LAK gives MnP-type NiSi a density of states within about 0.2 eV of the Fermi level of 0.246 states/eV per atom.
hybrid DFT (HSE06) predicts that K2LiLuCl6 (R-3m, no. 166) has a theoretical band gap of 6.44 eV.
MACE-MPA-0+D3(BJ) (machine-learned potential) predicts that K3Mo2Cl9 (P63/mmc, no. 194) has an elastic constant C44 of 5.96 GPa.
DFT (LDA) gives Mo6SnS8 (R-3) (-1.6% uniaxial strain along [0001]) a theoretical band gap of 0.00 eV. In experiments on unstrained Mo6SnS8 (R-3), the band gap is 0 eV (a metal, no gap).
DFT-PBEsol predicts that alpha-B6O has a theoretical band gap of 1.82 eV.
DFT (r2SCAN) predicts that a two-dimensional (2D) nanosheet of GeSb2Se2Te2 (remark: doubtful) has an electron affinity of 4.57 eV.
DFT (r2SCAN) gives β-GeTe a volume of 26.6 Å³ per atom. When GeTe (Fm-3m) is measured, the volume is 27.27 Å³/atom (diffraction).
DFT-PBE predicts that orthorhombic Sr2Si (+1.5% biaxial strain in the (010) plane) has an energy relative to the unstrained cell of 1.909 meV/atom and a mean in-plane stress, positive in tension of 0.760 GPa.
hybrid DFT (HSE06) gives Cs2Ni2Cl3I3 (Cm) (+1% uniaxial strain along [001]) a net moment of 0.40 μB per atom.
DFT-PBEsol predicts that Ba2NbTiO6 (P4/mmm, no. 123) has a density of states within about 0.2 eV of the Fermi level of 0.198 states/eV per atom.
PET-MAD-S 1.6 (machine-learned potential) predicts that HfZrC2 (R-3m, no. 166) (+2% biaxial strain in the (0001) plane) has a lowest optical phonon at the zone centre (negative if imaginary) of 133.8 cm⁻¹.
PET-OMat-S (machine-learned potential) predicts that MnCoNi2 (Pmmm) (+0.75% uniaxial strain along [010]) has a volume of 11.4 Å³ per atom.
PET-OMAD-S (machine-learned potential) gives Cs2GeBrI5 (I4mm, no. 107) a lowest optical phonon at the zone centre (negative if imaginary) of 20.32 cm⁻¹.
HSEsol predicts that a two-dimensional (2D) nanosheet of SnGeO2 (remark: doubtful) has an electron affinity of 3.45 eV.
DFT (LDA) gives InGaAlSb3 (Cm, no. 8) a volume of 29.8 Å³ per atom.
DFT-PBE predicts that C2GeSi (C2/m) has a density of states within about 0.2 eV of the Fermi level of 0.159 states/eV per atom.
rev-vdW-DF2 predicts that PbSb2S2Te2 (R3m, no. 160) has a density of 6.504 g/cm³, a mean distance to the nearest neighbour of 2.909 Å, a lattice constant a of 4.217 Å, a lattice constant c of 38.30 Å and a mean distance from the Pb site to its 6 nearest neighbours of 3.081 Å.
PET-OMat-S+D3(BJ) (machine-learned potential) gives Mo4Se5Te3 (P3m1, no. 156) (+3.6% biaxial strain in the (0001) plane) an energy relative to the unstrained cell of 31.73 meV/atom and a mean in-plane stress, positive in tension of 6.281 GPa.
GFN1-xTB (tight binding) gives zinc-blende BP (F-43m, no. 216) (+0.8% biaxial strain in the (001) plane) a theoretical smallest direct gap of 3.038 eV. As measured, BP (F-43m) has a smallest direct gap of 4.25 eV (film, photo- and electroreflectance).
DFT-PBE predicts that MgNb2O6 (P42/mnm, no. 136) has a mean electron mass of 1.63 electron masses.
hybrid DFT (HSE06) predicts that Y3InN4 (C2/m, no. 12) (C2/m order with 46% unlike pairs) (remark: doubtful: it includes the strain energy of another functional's geometry) has an energy relative to the C2/m order with 42% unlike pairs of 5.896 meV/atom.
MACE-MPA-0 (machine-learned potential) predicts that Zn4HfSiO8 (I-4, no. 82) has an elastic constant C44 of 36.33 GPa, a Poisson's ratio (Hill average) of 0.377, a longitudinal speed of sound in a polycrystal of 5.046 km/s, a transverse speed of sound in a polycrystal of 2.246 km/s and an elastic Debye temperature of 321.6 K.
DFT-PBEsol predicts that Pb3SnTi2O9 (Pmm2, no. 25) (remark: doubtful) has a hole mass (harmonic mean over directions) of 0.540 m_e.
AM05 gives GeSi2O6 (C2, no. 5) a theoretical band gap of 4.43 eV.
PET-OMat-S (machine-learned potential) predicts that HfSiC2 (P3m1, no. 156) has a shear modulus (Hill average) of 46.37 GPa, a Young's modulus (Hill average) of 127.1 GPa, an elastic constant C11 of 286.2 GPa, an elastic constant C12 of 96.61 GPa, an elastic constant C13 of 94.36 GPa and an elastic constant C33 of 333.9 GPa.
DFT (r2SCAN) predicts that WHfSi2 (Pmc21, no. 26) has a volume of 15.4 Å³ per atom.
CHGNet 0.3.0 (machine-learned potential) predicts that ReTe2 (Pa-3) (+1.6% biaxial strain in the (110) plane) has a volume of 23.9 Å³ per atom.
DFT-PBE gives TbNdNi2Cd8 (Cmmm, no. 65) a lattice constant a of 12.83 Å, a lattice constant b of 19.72 Å and a lattice constant c of 4.114 Å.
DFT-PBEsol predicts that In3Sn (Cm, no. 8) (remark: without LO-TO splitting) has a top optical phonon of 159 cm⁻¹.
HSE06@PBE predicts that CdMg2ZnO4 (Pm, no. 6) (+1.12% shear strain between [010] and [001]) has a theoretical band gap of 2.96 eV.
SevenNet-l3i5 (machine-learned potential) predicts that Pb2HfSnO6 (Pmm2, no. 25) has a volume of 14.4 Å³ per atom.
DFT-PBEsol predicts that Ba3ZrTi2O9 (Pmm2) (at 2.5 GPa) (remark: doubtful) has a hole mass (harmonic mean over directions) of 1.265 m_e.